Calculated properties

hexagonal AlBaBO3F2 (space group P63/m, #176); PET-OMAD-S (machine-learned potential); volume: 12.0 Å3/atom [experiment: volume 12.12 Å³/atom (diffraction)]
monoclinic Bi4In2Ba3 (space group C2/m, #12), under uniaxial strain of +1.5% in the [001] direction; r²SCAN; volume: 39.4 Å3/atom
tetragonal CoFeHfSi (space group P4222, #93); PET-OMat-S (machine-learned potential); volume: 13.1 Å3/atom
Mn5In (space group Cmmm), -2% uniaxial strain along [010]; r²SCAN (remark: doubtful: it relaxed to a cell whose proportions differ from the given one's by over 8%); volume: 16.1 Å3/atom
V5Te4 (space group I4/m); GGA-PBEsol; volume: 19.6 Å3/atom
rhombohedral ordered Cd0.4Zn0.6Se0.6Te0.4 (space group R3m, #160); vdW-DF-cx; volume: 28.1 Å3/atom
A15 AlV3, biaxial ε_∥ = +1.5%, (001) plane; r²SCAN; volume: 13.8 Å3/atom
Fr4Mg2TeSe3 (space group Cm); GGA-PBEsol; volume: 39.5 Å3/atom